zinc-blende GaN (F-43m), (110) surface, 6.4 Å film | DFT-PBEsol | ionization potential (IP) 5.9 eV; vs experimental value: GaN (P63mc): ionisation energy = 7.5 eV (p-type; sum of electron affinity and band gap)
MgO<sub>2</sub> (11-20) (R-3m), 7.9 Å film | DFT-PBE | electron affinity χ 2.2 eV
GeP (C2/m) | PBE+D3(BJ) | lattice parameter a 14.46 Å | b 3.678 Å | c 8.972 Å | volumetric mass density 4.364 g cm⁻³ | mean nearest-neighbour distance 2.363 Å | lattice parameter β (conventional cell) 97.42 deg; vs experimental value: a = 15.14, b = 3.638, c = 9.19 Å (on the paper's own axes); GeP (tetragonal high-pressure phase (distorted NaCl), quenched, I4mm): density = 4.9 g/cm³ (X-ray density)
Li<sub>3</sub>Bi, (0001)-cut slab, about 8 Å thick, with Na for the outermost Li | PBEsol+D3(BJ) | ionization potential (IP) 2.0 eV
ordered Mg<sub>0.5</sub>Zn<sub>0.5</sub>O (11-20) (P3m1), 6.5 Å film | DFT-PBE (remark: doubtful: it includes the strain energy of another functional's geometry) | surface energy per unit area 1.3 J/m²
ordered Ge<sub>0.7</sub>Si<sub>0.3</sub> (R3m), neutral Ge vacancy (VGe) (site 5 of 7), 30-atom cell, Si-rich | DFT-PBE (remark: doubtful) | energy of formation 2.4 eV
PtNiZn<sub>2</sub>, (110)-cut slab, about 9 Å thick ({101} on the underlying tetragonal axes), with Co for the outermost Ni | DFT-PBEsol | work function Φ 5.0 eV
WMo3Se8 (Pmm2), neutral W-on-Se antisite (site 4 of 4), 24-atom cell | rev-vdW-DF2 (remark: doubtful: the moment doesn't fit the electron count, so bands are partly filled on this k-mesh) | total magnetization of the cell 1.849 Bohr magnetons | highest spin magnetic moment among all atomic sites 0.943 Bohr magnetons
matlockite-type BaFCl (P4/nmm), neutral F vacancy, 24-atom cell, from the pure elements | DFT-PBE (remark: doubtful: it includes the strain energy of another functional's geometry) | energy of formation 6.9 eV
AuInSn<sub>2</sub> (110) (P4/mmm), 7.3 Å film | DFT-r2SCAN (remark: doubtful: it includes the strain energy of another functional's geometry) | surface energy per unit area 0.3 J/m²
In<sub>3</sub>P<sub>2</sub>As (Cm) | MACE-MPA-0 (machine-learned potential) | formation energy from the elements -0.2 eV per atom
ZnSiN<sub>2</sub> (P3m1), C substituting for N (CN) (next to 1 Si), 1 in 18 | PBE+D4 (remark: doubtful: the moment doesn't fit the electron count, so bands are partly filled on this k-mesh) | calculated widest gap in the density of states around E<sub>F</sub> 0.298 eV | calculated occupied-unoccupied gap 0.000 eV
Li<sub>2</sub>AuP (P6<sub>3</sub>/mmc) | r2SCAN+SOC | formation energy from the elements -0.7 eV per atom
VSe2 (P-3m1), sheet, 1 layer | rev-vdW-DF2 | cleavage energy 0.4 J/m²
rhombohedral SbI<sub>3</sub> (R-3), two-dimensional (2D) nanosheet, 1 layer | r2SCAN+D3(BJ) | electron affinity χ 3.9 eV
2H-WTe<sub>2</sub>, two-dimensional (2D) nanosheet, 3 layers | PBE0@PBE | calculated band gap 2.0 eV; vs experimental value: WTe2 (1T', 6-layer polytype): band gap = 0.06 eV (quantum spin Hall monolayer on bilayer graphene/6H-SiC, ARPES)